DFT results

Crystal  Symmetry  Functional  Result  experimental value
Ni5O4S  P6_3/mmc, No. 194  r2SCAN  mean linear thermal expansion coefficient at 300 K within the full quasi-harmonic approximation (r2SCAN) 12.1 ppm/°C; degree of cancellation of the positive thermal expansivity contribution by negative-γ phonon modes at T = 300 K (r2SCAN meta-GGA) 0.00 %  -
nickel monophosphide  Fm-3m, No. 225  r2SCAN  mean linear thermal expansion coefficient at 300 K within the full quasi-harmonic approximation (r2SCAN) 6.2 ppm/°C; degree of cancellation of the positive thermal expansivity contribution by negative-γ phonon modes at T = 300 K (r2SCAN meta-GGA) 24 %; estimated high-T (∂P/∂T)_V from r2SCAN 1.21 MPa/K  -
N16W4Y7Zr  P-1, No. 2  r2SCAN  mean linear thermal expansion coefficient at 300 K within the full quasi-harmonic approximation (r2SCAN) 6.0 ppm/°C; degree of cancellation of the positive thermal expansivity contribution by negative-γ phonon modes at T = 300 K (r2SCAN meta-GGA) 3 %; mean (∂P/∂T)_V (300–1000 K, r2SCAN) 2.76 MPa/K  -
Cu3Nb  Cmcm, No. 63  r2SCAN  mean linear thermal expansion coefficient at 300 K within the full quasi-harmonic approximation (r2SCAN) 11.8 ppm/°C; degree of cancellation of the positive thermal expansivity contribution by negative-γ phonon modes at T = 300 K (r2SCAN meta-GGA) 0.00 %; CTE-mismatch stress per kelvin on a Si substrate (r2SCAN CTE) 2.38 MPa/K  -
LiHf2N3  Immm  r2SCAN  mean linear thermal expansion coefficient at 300 K within the full quasi-harmonic approximation (r2SCAN) 9.6 ppm/°C; degree of cancellation of the positive thermal expansivity contribution by negative-γ phonon modes at T = 300 K (r2SCAN meta-GGA) 0.00 %  -
Li3Ag2F4  R-3m  r2SCAN  mean linear thermal expansion coefficient at 300 K within the full quasi-harmonic approximation (r2SCAN) 39.4 ppm/°C; degree of cancellation of the positive thermal expansivity contribution by negative-γ phonon modes at T = 300 K (r2SCAN meta-GGA) 0.00 %; Eα² at 300 K (Young's modulus E, mean linear CTE α from r2SCAN) 94.6 J/(m³ K²)  -
LaSbSiO6  P6322  r2SCAN  mean linear thermal expansion coefficient at 300 K within the full quasi-harmonic approximation (r2SCAN) 4.1 ppm/°C; degree of cancellation of the positive thermal expansivity contribution by negative-γ phonon modes at T = 300 K (r2SCAN meta-GGA) 3 %; r2SCAN lattice thermal conductivity to linear CTE ratio κ_L/α at 300 K 2.71 MW/m  -
beryllium silicate  I-42d, No. 122  r2SCAN  mean linear thermal expansion coefficient at 300 K within the full quasi-harmonic approximation (r2SCAN) 3.9 ppm/°C; degree of cancellation of the positive thermal expansivity contribution by negative-γ phonon modes at T = 300 K (r2SCAN meta-GGA) 1 %; r2SCAN lattice thermal conductivity to linear CTE ratio κ_L/α at 300 K 22.46 MW/m  Be2SiO4 (phenacite, R-3): linear thermal expansion coefficient 6.4 10⁻⁶/K
calcite lutetium borate  R-3c, No. 167  r2SCAN  mean linear thermal expansion coefficient at 300 K within the full quasi-harmonic approximation (r2SCAN) 3.6 ppm/°C; degree of cancellation of the positive thermal expansivity contribution by negative-γ phonon modes at T = 300 K (r2SCAN meta-GGA) 14 %; minimum principal CTE α_min at 300 K (r2SCAN) -0.7 ppm/°C; maximum coefficient of linear thermal expansion in any direction at 300 K (r2SCAN) 12.0 ppm/°C; r2SCAN thermal expansion anisotropy α_max − α_min over the three axes at 300 K 12.7 ppm/°C; lowest axial thermal expansivity at 300 K from DFT with the r2SCAN functional -0.7 ppm/°C  linear thermal expansion coefficient 11.69 10⁻⁶/K (along c, 293 K, high-temperature powder XRD)
A7 P  R-3m  r2SCAN+rVV10  mean linear thermal expansion coefficient at 300 K within the full quasi-harmonic approximation (r2SCAN) 15.2 ppm/°C; degree of cancellation of the positive thermal expansivity contribution by negative-γ phonon modes at T = 300 K (r2SCAN meta-GGA) 1 %; Eα² at 300 K (Young's modulus E, mean linear CTE α from dispersion-corrected r2SCAN) 28.7 J/(m³ K²)  P (cubic): linear thermal expansion coefficient 125 10⁻⁶/K (293 to 313 K)
RbSrBi  Pnma  r2SCAN  mean linear thermal expansion coefficient at 300 K within the full quasi-harmonic approximation (r2SCAN) 21.9 ppm/°C; degree of cancellation of the positive thermal expansivity contribution by negative-γ phonon modes at T = 300 K (r2SCAN meta-GGA) 0.00 %; r2SCAN adiabatic barocaloric coefficient dT/dp at 300 K 19.2 K/GPa  -
O4SbSc  Cmmm, No. 65  r2SCAN  mean linear thermal expansion coefficient at 300 K within the full quasi-harmonic approximation (r2SCAN) 4.2 ppm/°C; degree of cancellation of the positive thermal expansivity contribution by negative-γ phonon modes at T = 300 K (r2SCAN meta-GGA) 11 %; r2SCAN lattice thermal conductivity to linear CTE ratio κ_L/α at 300 K 8.43 MW/m  -
Os4ReZr5  R-3m, No. 166  r2SCAN  mean linear thermal expansion coefficient at 300 K within the full quasi-harmonic approximation (r2SCAN) 5.7 ppm/°C; degree of cancellation of the positive thermal expansivity contribution by negative-γ phonon modes at T = 300 K (r2SCAN meta-GGA) 0.00 %  -
wurtsalt N2ZnZr  -  r2SCAN  mean linear thermal expansion coefficient at 300 K within the full quasi-harmonic approximation (r2SCAN) 8.4 ppm/°C; degree of cancellation of the positive thermal expansivity contribution by negative-γ phonon modes at T = 300 K (r2SCAN meta-GGA) 0.00 %; r2SCAN lattice thermal conductivity to linear CTE ratio κ_L/α at 300 K 1.02 MW/m  -
zinc-blende aluminum nitride  -  r2SCAN  mean linear thermal expansion coefficient at 300 K within the full quasi-harmonic approximation (r2SCAN) 3.1 ppm/°C; degree of cancellation of the positive thermal expansivity contribution by negative-γ phonon modes at T = 300 K (r2SCAN meta-GGA) 1 %  AlN (wurtzite, P63mc): linear thermal expansion coefficient 4.4 10⁻⁶/K (ceramic, 298 to 673 K)
Al4InN5  I-4, No. 82  r2SCAN+rVV10  mean linear thermal expansion coefficient at 300 K within the full quasi-harmonic approximation (r2SCAN) 3.2 ppm/°C; absolute ratio of negative- to positive-Grüneisen mode contributions to thermal expansion at 300 K, calculated with vdW-corrected r²SCAN 0.00 %; strength of the thermoelastic relaxation at 300 K calculated with r²SCAN including dispersion interactions 2.30 parts per thousand  -
CoLaO6Te  P6_322, No. 182  r2SCAN  mean linear thermal expansion coefficient at 300 K within the full quasi-harmonic approximation (r2SCAN) 4.1 ppm/°C; degree of cancellation of the positive thermal expansivity contribution by negative-γ phonon modes at T = 300 K (r2SCAN meta-GGA) 4 %; r2SCAN lattice thermal conductivity to linear CTE ratio κ_L/α at 300 K 3.00 MW/m  -
TaNiGe  Pnma  r2SCAN  mean linear thermal expansion coefficient at 300 K within the full quasi-harmonic approximation (r2SCAN) 8.8 ppm/°C; degree of cancellation of the positive thermal expansivity contribution by negative-γ phonon modes at T = 300 K (r2SCAN meta-GGA) 0.00 %; abs(mean α_L(300–1000 K) − 8 × 10⁻⁶/K) by r²SCAN 1 ppm/°C  -
Ni3Sb  I4/mmm  r2SCAN  mean linear thermal expansion coefficient at 300 K within the full quasi-harmonic approximation (r2SCAN) 14.6 ppm/°C; degree of cancellation of the positive thermal expansivity contribution by negative-γ phonon modes at T = 300 K (r2SCAN meta-GGA) 0.00 %; Eα² at 300 K (Young's modulus E, mean linear CTE α from r2SCAN) 37.3 J/(m³ K²)  -
BCoTi  Cmcm, No. 63  r2SCAN  mean linear thermal expansion coefficient at 300 K within the full quasi-harmonic approximation (r2SCAN) 6.9 ppm/°C; degree of cancellation of the positive thermal expansivity contribution by negative-γ phonon modes at T = 300 K (r2SCAN meta-GGA) 0.00 %  -
BeB2O4  R-3  r2SCAN  mean linear thermal expansion coefficient at 300 K within the full quasi-harmonic approximation (r2SCAN) 2.8 ppm/°C; degree of cancellation of the positive thermal expansivity contribution by negative-γ phonon modes at T = 300 K (r2SCAN meta-GGA) 0.00 %  -
YTh4N5  R-3m  r2SCAN  mean linear thermal expansion coefficient at 300 K within the full quasi-harmonic approximation (r2SCAN) 7.5 ppm/°C; degree of cancellation of the positive thermal expansivity contribution by negative-γ phonon modes at T = 300 K (r2SCAN meta-GGA) 0.00 %; mean (∂P/∂T)_V (300–1000 K, r2SCAN) 4.23 MPa/K  -
Fe7Ga  Im-3m, No. 229  r2SCAN  mean linear thermal expansion coefficient at 300 K within the full quasi-harmonic approximation (r2SCAN) 12.5 ppm/°C; degree of cancellation of the positive thermal expansivity contribution by negative-γ phonon modes at T = 300 K (r2SCAN meta-GGA) 0.00 %; estimated high-T (∂P/∂T)_V from r2SCAN 6.38 MPa/K  -
BaF4La2O2  I4/mmm, No. 139  r2SCAN  mean linear thermal expansion coefficient at 300 K within the full quasi-harmonic approximation (r2SCAN) 17.2 ppm/°C; degree of cancellation of the positive thermal expansivity contribution by negative-γ phonon modes at T = 300 K (r2SCAN meta-GGA) 0.00 %; thermal expansion mismatch (r2SCAN mean α_L at 300 K vs. 17 × 10⁻⁶/K) 1.6 ppm/°C  -